Simulation summary

We ran DFT-PBE on BiTaSc2N4 [P-6m2] ([1-100] axis strained uniaxially by +3%) and found that its calculated energy gap is 0.0 eV.

We ran PBE+D3(BJ) on TaScSe2Te2 [P-6m2] (with the lattice vectors of ScVSe2Te2) and found that its calculated energy gap is 0.0 eV.

When elpasolite BiNaCs2F6 is calculated with PBE+U, the volume is 20 A^3/atom. Measurements on BiNaCs2F6 (Fm-3m) find a volume of 19.40 Å³/atom (diffraction).

When NaHZr2O5 [Cm] is calculated with BLYP, the electron effective mass m* is 1.44 mₑ.

When ordered PbS0.5Se0.5 [P21/m] is calculated with DFT-PBE, the volume is 29 A^3/atom.

When NiCo2Ru6Nb3 [Pmm2] is calculated with PET-OMat-S (machine-learned potential), the VRH shear modulus G is 107.1 GPa, the polycrystalline Young's modulus (Hill) is 279.5 GPa, the Poisson's ratio (Hill) is 0.305, the polycrystalline longitudinal sound velocity is 6.028 km/s, the transverse sound velocity v_t of the polycrystalline aggregate is 3.195 km/s and the θ_D from elastic constants is 441.1 K.

When AgHf2 [I4/mmm] is calculated with DFT (LDA), the volume is 19 A^3/atom.

When In2SbAs [Ima2] is calculated with DFT-PBEsol, the calculated density is 5.691 g/cm³, the mean nearest-neighbour distance is 2.682 angstrom, the unit-cell edge length a is 8.888 angstrom, the b is 8.900 angstrom and the lattice parameter c is 12.58 angstrom.